DFT results

We ran r²SCAN on D022 VAl3 in I4/mmm and found that its density of states within about 0.2 eV of the Fermi energy is 0.216 states/eV per atom and its Fermi-surface average of v_F is 2.118 10⁵ m/s.
When Gd2S3-type Sc₂O₃ is calculated with HSE, the calculated energy gap is 4.03 eV. As measured, Sc2O3 (Ia-3) has a band gap of 5.7 eV.
When Al₃CoY₃Si₂ in #189 is calculated with HSE, the V/N is 18.7 Å3/atom.
When Al₂In₂PAs₃ in #156 is calculated with WC, the calculated direct gap E_g,dir is 0.444 eV.
We ran GGA-PBEsol on ScSb₂O₄Cl in #123 (remark: without LO-TO splitting) and found that its ω_max(Γ) is 578 cm^-1.
When PbSe in #160 is calculated with PET-MAD-S 1.6 (machine-learned potential), the elastic constant C11 is 40.94 GPa, the elastic constant C12 is 48.77 GPa, the elastic constant C13 is 2.00 GPa, the elastic constant C33 is 36.13 GPa and the elastic constant C44 is 9.79 GPa.
We ran HSE on Al3VO7 in R3m (on the lattice of Ga3VO7) (remark: doubtful) and found that its CBM effective mass is 5.03 m_e.
When Ag2Zn2AlGaS6 in P1 is calculated with GGA-PBEsol, the V/N is 20.3 Å3/atom.
We ran HSE on W₂La₂C₃ in #12 and found that its calculated energy gap is 0.00 eV.
When Hf2Zr2Se7Te in Pm (+0.75% uniaxial strain along [100]) is calculated with HSE06+D3, the calculated direct gap E_g,dir is 0.493 eV, the E(ε) − E(0) is 0.458 meV per atom and the applied uniaxial stress (σ > 0 for tension) is 0.781 GPa.
When MnRh2S4 in Fd-3m is calculated with evGW0@r2SCAN, the calculated energy gap is 1.40 eV.
We ran revTPSS on PtCs₂Sb₂ in #63 and found that its V/N is 39.3 Å3/atom.
We ran GGA-PBEsol on Mn3TeO6 in R-3 and found that its magnetic moment is 1.50 μ_B/atom.
We ran rVV10 on C24H18NPS in P-1 (at 2 GPa) and found that its V/N is 9.2 Å3/atom. In the lab, C24H18NPS (P-1) at ambient pressure shows a volume of 10.67 Å³/atom (293 K, diffraction).
When CoGe₂ in #136 is calculated with PBEsol+DMFT, the largest lasting magnetic moment of any d shell in the paramagnetic regime is 0.162 μ_B, the max. d-shell μ_inst is 1.345 μ_B and the mass enhancement factor is 1.256.
When HfNi in #166 is calculated with GGA-PBEsol, the density of states within about 0.2 eV of the Fermi energy is 0.670 states/eV per atom, the Fermi-surface average of v_F is 4.554 10⁵ m/s and the ΔE relative to P31m is 276.6 meV per atom.
When NbZrRuN₂ in #160 is calculated with BEEF-vdW, the calculated energy gap is 0.00 eV.
When InAl3As4 in Pc is calculated with PET-OMat-S+D3(BJ) (machine-learned potential), the E − E(Pmm2 ordering) is 1.090 meV per atom.
When Sn₂Hf₂S₅Se₃ in #156 is calculated with rev-vdW-DF2, the V/N is 23.8 Å3/atom.
When InBr in Cmcm (-4.5% biaxial strain in the (010) plane) is calculated with HSEsol, the calculated energy gap is 0.64 eV. As measured, InBr (Cmcm) has a band gap of 2.13 eV (an indirect exciton gap, at 2 K, by wavelength-modulated absorption, on a single crystal).
When Al₃In₄As₄P₃ in #160 (at 1.5 GPa) is calculated with HSE, the calculated direct gap E_g,dir is 1.359 eV.
When AlAuS₂ in #160 is calculated with LDA (remark: doubtful), the CBM effective mass is 0.14 m_e.
We ran r²SCAN on Y2SnC in P63/mmc (-2.4% uniaxial strain along [11-20]) and found that its average transverse strain is 0.512 %.
When C2H4O2SSe in Pc is calculated with rev-vdW-DF2, the CBM effective mass is 1.03 m_e.